Computed values

At the DFT (PBE) level, beta-quartz silicon(IV) oxide (+1.5% strain applied along the [11̄00] axis) shows an energy difference ΔE with respect to the unstrained lattice of 1.216 meV per atom and a uniaxial stress (+ tensile, − compressive) of 1.917 GPa.

According to DFT-LDA, rhombohedral SiGe (space group R3̄m) (biaxially strained by -1% in the (112̄0) plane) has a calculated direct band gap of 1.026 eV.

At the r2SCAN meta-GGA level, tetragonal hafnium zirconium oxide HfZr₃O₈ (space group I4̄2m) (biaxially strained by +0.75% in the (110) plane) (remark: doubtful) shows a reciprocal of the direction-averaged inverse hole effective mass of 1.266 m₀.

According to DFT (PBEsol), ZrMoN2 (space group P-6m2) (-1.5% biaxial strain in the (0001) plane) has a lattice strain Δd/d0 of the (0001) planes of 0.873 %.

According to DFT (PBEsol), trigonal trimagnesium diantimonide (at the lattice parameters of Mg₃Bi₂) has a stiffness matrix element C44 of 9.86 GPa, a ν (Hill average) of 0.339, a polycrystalline longitudinal sound velocity of 3.634 km s⁻¹, an aggregate shear-wave velocity VS of 1.795 km s⁻¹ and an elastic Debye temperature θD of 198.7 K. As measured, unstrained Mg3Sb2 (P-3m1) has a longitudinal speed of sound of 3.794 km/s (polycrystal, resonant ultrasound spectroscopy), a transverse speed of sound of 1.98 km/s and a Debye temperature of 241 K (single crystal, calorimetric, T^3 term of low-temperature heat capacity).

At the r2SCAN meta-GGA level, cubic Ba₂AlTaO₆ (barium aluminum tantalate) (space group Fm3̄m) shows a heat of formation of -3.30 eV/atom.

According to DFT (PBE), CuAu-I-type MnNi (at a pressure of 3 GPa) has a magnetic moment per atom of 0.00 μB/atom.

According to DFT (PBEsol), orthorhombic strontium hafnium titanium oxide Sr₂HfTiO₆ (space group Pmm2) (biaxially strained by -2.4% in the (001) plane) has a volume of 12.6 Å^3/atom.

According to DFT (PBE), Pb5Zr3Ti2O15 (space group R3m) has an a-axis lattice constant of 5.812 Å, a unit-cell edge length c of 36.32 Å, a crystallographic density Dx of 7.715 g cm⁻³, a mean nearest-neighbour distance of 2.076 Å, a d_min(O–first shell) of 1.877 Å and a maximum first-shell O–neighbour separation r_max of 2.460 Å.

According to DFT (PBE), monoclinic yttrium indium aluminum nitride YIn₂Al₂N₅ (space group Cm) has a crystallographic density Dx of 5.242 g cm⁻³, a mean nearest-neighbour distance of 1.998 Å, an a-axis lattice constant of 11.40 Å, a b of 3.398 Å, a unit-cell edge length c of 8.419 Å and a β angle of the conventional unit cell of 120.8 degrees.

At the r2SCAN+D3(BJ) level, calcite lutetium orthoborate (space group R3̄c) (biaxially strained by +1% in the (0001) plane) shows a conduction-band effective mass of 0.45 m₀.

At the r2SCAN meta-GGA level, cubic CaTiO3 (space group Pm-3m) shows a volume of 11.4 Å^3/atom. Experimentally, CaTiO3 (Pnma) has a volume of 11.17 Å³/atom (diffraction).

At the MEAM (force field) level, monoclinic Fe₇Co intermetallic (space group P2/m) (-2% strain applied along the [010] axis) shows a volume of 11.6 Å^3/atom.

According to DFT-LDA, CuSbTe2 (space group R3m) has an electronic density of states near the Fermi level (within about 0.2 eV) of 0.443 states/eV per atom and a mean carrier speed at the Fermi energy of 4.459 10⁵ m/s.

According to CHGNet 0.3.0 (machine-learned potential), monoclinic barium nickel arsenide BaNi₂As₂ (space group C2/m) (+2% (001) biaxial strain, out-of-plane dimension fixed) has an energy difference ΔE with respect to the unstrained lattice of 4.842 meV per atom and an average in-plane stress (σxx + σyy)/2 (tensile > 0) of 1.903 GPa.

At the GLLB-SC level, trigonal SnSi₅C₆ (space group P3m1) (-3% strain applied along the [11̄00] axis) shows a calculated direct band gap of 2.767 eV.